DFT results

DFT-HSE06 run on CaO2 in Pna21, (010) surface, 5.4 Å film finished: E_surf = 1.4 J/m²
WC run on TiPt2Ga in Pmmn, Ge substituting for Ga, 1 in 8 finished: density of electronic states g(E) within roughly 0.4 eV on either side of the Fermi level = 0.571 states/eV per atom
DFT-r2SCAN run on HfMoWO9 in P4mm (remark: doubtful: two programs disagree under PBEsol) finished: density of electronic states g(E) within roughly 0.4 eV on either side of the Fermi level = 0.305 states/eV per atom
DFT (LDA) run on Cr3Si-type Nb3Si, substitutional vanadium on the niobium site, 1 out of 24 (remark: doubtful: it includes the strain energy of another functional's geometry) finished: energy of substitution = 0.1 eV
DFT-PBEsol run on (110) YScPd2 surface in Fm-3m, 9.5 Å thick finished: E_surf = 1.1 J/m²
r2SCAN+rVV10 run on Pt3NiO8 in R-3m, sheet, 1 layer finished: me* = 3.86 mₑ
DFT-r2SCAN run on (010) Au6Ag5Ge surface in C2/m, 8.6 Å thick finished: theoretical band-gap energy = 0.0 eV
HSEsol run on CaCu2As2 in P4/nmm finished: theoretical band-gap energy = 0.0 eV
DFT-PBEsol run on (110) magnesium sulfate surface in I4_1/amd, 9.3 Å thick finished: electron affinity χ = 2.8 eV
DFT-r2SCAN run on Hf7TiC8 in C2/m, V(C)× (site 3 of 3), supercell size: 32 atoms finished: density of electronic states g(E) within roughly 0.4 eV on either side of the Fermi level = 0.154 states/eV per atom
DFT-HSE06 run on tetragonal YMn₂B₂ in I4/mmm, no. 139, neutral Mn antisite on the Y site, 25 atoms per supercell, pure elements as reference (remark: doubtful: it includes the strain energy of another functional's geometry) finished: formation energy E_f = 2.2 eV
SevenNet-0 (machine-learned potential) run on HfZrO in P3m1 finished: ΔEf = -1.8 eV atom⁻¹
PET-MAD-S 1.6 (machine-learned potential) run on Hf4TaSb4 in I4/m finished: compression modulus = 48 GPa
vdW-DF2 run on Sr2Mg6Sn3 in P-62m, (10-10) surface, 7.5 Å film finished: vacuum work function = 3.7 eV
DFT-PBEsol run on (010) AgZnGaTe3 surface in Cm, 10.8 Å thick finished: E_vac − E_VBM = 5.1 eV
DFT-HSE06 run on Rb2PdSe2 in Immm, Cs(Rb), 1 out of 16 finished: theoretical largest gap near EF = 1.798 eV, theoretical occupied-unoccupied gap = 1.798 eV
DFT-r2SCAN run on NaCl-type gallium nitride finished: atomic volume = 9 A^3/atom [experiment: GaN (P63mc): volume 11.52 Å³/atom (diffraction)]
DFT-r2SCAN run on Mn2FeNi in I-4m2, (100) surface, 5.2 Å film (remark: doubtful) finished: vacuum work function = 4.1 eV
MS-PBEl run on Sc2TeS in P6_3/mmc, O(i)×, supercell size: 32 atoms finished: density of electronic states g(E) within roughly 0.4 eV on either side of the Fermi level = 0.394 states/eV per atom
r2SCAN+D3(BJ)-ATM run on CaAg2TeSe4 in Imma, Te(Ca)×, 32-atom cell, chemical potentials of the pure elements (remark: doubtful: it includes the strain energy of another functional's geometry) finished: formation energy E_f = 4.4 eV
DFT-PBEsol run on MoCr4Pt in F-43m, Fe(Cr), 1 out of 16 (remark: doubtful) finished: energy of substitution = -0.2 eV
DFT-r2SCAN run on SrAg2InGa in Imm2, (010) surface, 8.9 Å film finished: E_surf = 0.8 J/m²
r2SCAN+rVV10 run on AgFeF4 in Cmcm, Mn(Fe), 1 out of 6 (remark: not the ground state) finished: total spin moment per cell = 29 Bohr magnetons, maximum site-projected spin moment = 4.149 Bohr magnetons
DFT-PBEsol run on (11-20) RuCoPbO6 surface in P312, 5.0 Å thick finished: magnetization M = 0.3 μB/atom
DFT-PBEsol run on Ti4MnBi2 in I4/mcm finished: ΔEf = -0.3 eV atom⁻¹
optPBE-vdW run on CaCu3O4 in Pm-3n, V(O)×, supercell size: 32 atoms finished: density of electronic states g(E) within roughly 0.4 eV on either side of the Fermi level = 0.393 states/eV per atom
PET-OMat-S (machine-learned potential) run on Cr2Ir3Rh9Pd2 in Fmm2 finished: ΔEf = -0.1 eV atom⁻¹
DFT-r2SCAN run on Rb2Zn3O4 in C2/c, V(O)× (site 1 of 2), supercell size: 36 atoms finished: average nearest-neighbor outward relaxation at the defect site = -0.159 Å, largest displacement magnitude among host-lattice atoms = 0.267 Å
rVV10 run on Hf4S4Se3Te in P3m1, As substituting for S (site 1 of 4), 1 in 12 finished: energy of substitution = 2.5 eV
DFT-HSE06 run on (11-20) CoAu3Al6 surface in P3m1, 8.5 Å thick finished: vacuum work function = 4.6 eV
HSE12s run on (010) MnFeGe surface in Pmmn, 9.4 Å thick finished: vacuum work function = 4.4 eV
DFT-r2SCAN run on α-TiAu, Zr(Au), 1 out of 16 finished: density of electronic states g(E) within roughly 0.4 eV on either side of the Fermi level = 0.672 states/eV per atom